Calculations on LaMoN3 (No. 26) (+0.8% uniaxial deformation along [010]) with r²SCAN yield a lowest optical phonon at the zone centre (negative if imaginary) of 57.96 cm⁻¹, a mean electronic relative permittivity of 10.72 and a long-wavelength refractive index (mean over directions) of 3.274.
Calculations on Cu4InY (No. 216) with HSE06 yield a formation energy of -0.34 eV/atom.
Calculations on CdS (R3m) (+2.25% biaxial strain in the (0001) plane) with HSE06 yield a calculated smallest direct gap of 2.053 eV, an energy relative to the unstrained cell of 7.759 meV/atom and a mean in-plane stress, positive in tension of 2.133 GPa. In the lab, unstrained CdS (P63mc) shows a band gap of 2.58 eV (at 1.3 K).
With HSEsol, we obtain for MgPdGa (I4mm) a calculated band gap of 0.00 eV.